Computed values

- B3As2Bi (P3m1): GGA-PBEsol elastic constant C33 279.1 GPa, elastic constant C44 84.64 GPa, ν_VRH 0.173, polycrystalline longitudinal elastic wave velocity vl 5.926 km s⁻¹, aggregate shear-wave velocity VS 3.728 km s⁻¹, Debye temperature from elastic constants 487.8 K
- Al2BAs3 (I-4m2): GGA-PBEsol (remark: without LO-TO splitting) highest-frequency Γ mode without LO–TO splitting 582 1/cm
- AlBN2 (P-4m2): optB88-vdW calculated direct band gap 3.303 eV
- magnesium germanium nitride (P3m1), +3% biaxial strain in the (0001) plane, other dimensions held: HSE06 calculated bandgap energy 1.00 eV [experiment: MgGeN2 (Pna21): band gap = 4.28 eV (film, optical transmittance)]
- InAlPAs (P3m1): PET-MAD-S 1.6 (machine-learned potential) atomic volume 24.3 Å3/atom
- CsCl-type rhodium aluminide: PET-OMAD-S (machine-learned potential) atomic volume 13.1 Å3/atom
- β-HgS (F-43m): GGA-PBEsol atomic volume 25.5 Å3/atom [experiment: volume = 25.05 Å³/atom (diffraction)]
- ZB gallium monoarsenide, -1.5% biaxial strain in the (111) plane: PET-OMat-S (machine-learned potential) strain energy per atom 4.619 meV per atom, mean biaxial stress (tension positive) -2.175 GPa
- ordered CdTe0.25Se0.75 (Cm): GGA-PBEsol arithmetic mean of the Voigt and Reuss shear moduli 14.21 GPa, polycrystalline Young's modulus (Hill) 38.84 GPa, highest Gamma-point phonon wavenumber of the calculated cell 180.2 1/cm, E_mix (ref. CdSe and CdTe, both P63mc) 11.79 meV per atom, ν_VRH 0.367, polycrystalline longitudinal elastic wave velocity vl 3.445 km s⁻¹
- hexagonal La2O3 (P-3m1): PET-OMAD-S (machine-learned potential) (remark: doubtful: it relaxed to a cell whose proportions differ from the given one's by over 8%; without LO-TO splitting) highest-frequency Γ mode without LO–TO splitting 355 1/cm [experiment: highest zone-centre phonon = 408 cm⁻¹ (single crystal, Raman spectroscopy)]
- Cd3STe2 (I-4m2): PET-OMAD-S (machine-learned potential) atomic volume 30.8 Å3/atom
- lanthanum yttriate (P3m1), at 6 GPa: GGA-PBEsol relative change in volume ΔV/V0 -4.200 %
- Ag2Sn (Fm-3m): r2SCAN+D3(BJ)-ATM enthalpy of formation 0.19 eV per atom
- NaLi2F3 (Immm): PBE+D3(BJ) electron effective mass m* 0.72 m₀
- LiCu3 (Pm-3m): GGA-PBEsol electronic density of states near the Fermi level (within about 0.4 eV) 0.286 states/eV per atom, arithmetic mean of the Voigt and Reuss shear moduli 43.81 GPa, polycrystalline Young's modulus (Hill) 115.9 GPa, highest Gamma-point phonon wavenumber of the calculated cell 436.0 1/cm, mixing enthalpy (reference states: Li and Cu, both in space group Fm-3m) -9.211 meV per atom, ν_VRH 0.323
- TiSiC2 (P3m1): WC mh* (harmonic average over directions) 0.350 m₀
- K2MgCl4 (I4/mmm): GGA-PBEsol calculated bandgap energy 4.88 eV
- ordered Sc0.5Al0.5N (P3m1), on the lattice of ScGaN2: GGA-PBEsol electron effective mass m* 1.18 m₀
- cubic titanium(II) hydride, +2% biaxial strain in the (001) plane: GGA-PBEsol calculated bandgap energy 0.00 eV [experiment: unstrained TiH2 (Fm-3m): band gap = 0 eV (metallic, no gap)]
- TiTaMo2 (P4mm): MACE-MPA-0 (machine-learned potential) enthalpy of formation -0.09 eV per atom
- ZrWAlC (P-6m2): PET-OMAD-S (machine-learned potential) elastic constant C44 120.7 GPa, ν_VRH 0.243, polycrystalline longitudinal elastic wave velocity vl 5.751 km s⁻¹, aggregate shear-wave velocity VS 3.350 km s⁻¹, Debye temperature from elastic constants 452.0 K
- zinc-blende mercury(II) selenide (F-43m): PBE+D3(BJ) atomic volume 29.6 Å3/atom [experiment: volume = 28.15 Å³/atom (diffraction)]
- TaGe (P6_3/mmc): WC electronic density of states near the Fermi level (within about 0.2 eV) 0.862 states/eV per atom
- YGaN2 (P3m1): PET-OMat-S (machine-learned potential) enthalpy of formation -0.88 eV per atom